[DFT-r2SCAN] NO3Sc3 in P21/m: electron effective mass m* = 0.49 mₑ
[DFT-r2SCAN] ScOsO4 in P21/c: magnitude of the spin contribution to the osmium magnetic moment in the presence of SOC = 1.13 μB
[DFT-r2SCAN] Pt2Si2SrZn in P-3m1: Pt–Si nearest-neighbor distance = 2.43 angstrom, Pt–Zn nearest-neighbor distance = 2.73 angstrom, Sr–Si nearest-neighbor distance = 3.32 angstrom
[DFT-r2SCAN] Ni3Pt in Cmcm: 11 component of the elastic stiffness tensor in Voigt notation = 374 GPa, 12 component of the elastic stiffness tensor in Voigt notation = 164 GPa, 13 component of the elastic stiffness tensor in Voigt notation = 144 GPa, 22 component of the elastic stiffness tensor in Voigt notation = 345 GPa, 23 component of the elastic stiffness tensor in Voigt notation = 112 GPa, 33 component of the elastic stiffness tensor in Voigt notation = 365 GPa
[r²SCAN+rVV10] CaFrP in P4/nmm: density-of-states mass of conduction electrons = 0.62 mₑ, effective DOS Nc (T = 300 K) = 1.2e+19 per cm³, CB1–CB2 separation = 0.03 eV, effective mass (holes) = 1.4 mₑ, DOS effective mass m*_DOS (holes) = 5.2 mₑ, valence-band effective DOS at 300 K = 3e+20 per cm³
[DFT-r2SCAN] cubic Laves phase Fe2Yb in Fd-3m: unscreened intraband plasma energy = 1.92 eV, energy of the lowest plasmon mode = 10.25 eV, plasmonic FOM (−Re ε/Im ε) at 633 nm = 0.05, solar absorptance αs (opaque) = 38 %, visible light transmittance of a 10 nm film = 21 %, absorptive part ε2 of the interband dielectric function averaged from 800 to 2500 nm = 50
[DFT-r2SCAN] Pt4Yb3 in R-3: maximum integrated spin magnetization within an atomic sphere = 0.51 μB [measured: ordered moment = 0.81 μB (for Yb, unsaturated, as the Néel temperature is 2.4 K, at 1.4 K, by neutron diffraction, on a powder)]
[DFT-r2SCAN] Lu2O12W3 in C2/c: mean Bader charge on lutetium atoms = 2.32 e, mean Bader charge on tungsten atoms = 3.04 e, mean Bader charge on oxygen atoms = -1.15 e
[DFT-r2SCAN] LaSn5 in Immm: mean Bader charge on lanthanum atoms = 1.44 e, mean Bader charge on tin atoms = -0.29 e
[DFT-r2SCAN] Mg2Pd3 in P4/mmm: average volume per atom = 15.5 Å3/atom
[DFT-r2SCAN] ZrCoPdIn in F-43m: Fermi-level DOS projected onto Zr 4d orbitals (per eV per Zr atom) = 0.56, Fermi-level DOS projected onto Co 3d orbitals (per eV per Co atom) = 0.24, Fermi-level DOS projected onto Pd 4d orbitals (per eV per Pd atom) = 0.19, Fermi-level DOS projected onto In 5s orbitals (per eV per In atom) = 0.014, Fermi-level DOS projected onto In 5p orbitals (per eV per In atom) = 0.24
[DFT-r2SCAN] Ag3Au5 in Pmm2: interband ε2 at 0.5 eV = 63, interband ε2 at 0.75 eV = 31, interband ε2 at 1 eV = 12, interband ε2 at 1.25 eV = 6.0, interband ε2 at 1.5 eV = 3.5, interband ε2 at 2 eV = 1.6
[DFT-r2SCAN] Ba3O6Po in P21/c: Ba 5p PDOS per atom integrated over occupied states = 5.9, Ba 5p-band center vs. VBM (occupied states) = -10.53 eV, Po 6p PDOS per atom integrated over occupied states = 1.3, Po 6p-band center vs. VBM (occupied states) = -3.88 eV, O 2p PDOS per atom integrated over occupied states = 5.2, O 2p-band center vs. VBM (occupied states) = -1.34 eV
[DFT-r2SCAN] S2Sc3 in R-3c: lightness (L*) = 71, a* = 0.00, b* (CIELAB color) = 3, CIELAB chroma = 3
[DFT-r2SCAN] YbH2 in P63/mmc: hyperbolic spectral bandwidth Δ(ħω) = 0.00 eV, absorptive part ε2 of the interband dielectric function averaged from 800 to 2500 nm = 9.6
[DFT-r2SCAN] Ge2NbTiY2 in P-4m2: shear modulus G = 57.2 GPa, Young's modulus = 144 GPa, Poisson's ratio ν = 0.26, ρ = 6.10 g/cm3, bulk modulus −V(∂P/∂V) = 98.6 GPa, A^U = 0.76